Simulation summary

PdSeS (P212121) | QSGW | minimum direct band gap (QSGW): 1.37 eV; vs observed: PdSeS (alloy, Pbca): band gap 0.65 eV
Hg3S2F2 (I213) | QSGW | minimum direct band gap (QSGW): 4.22 eV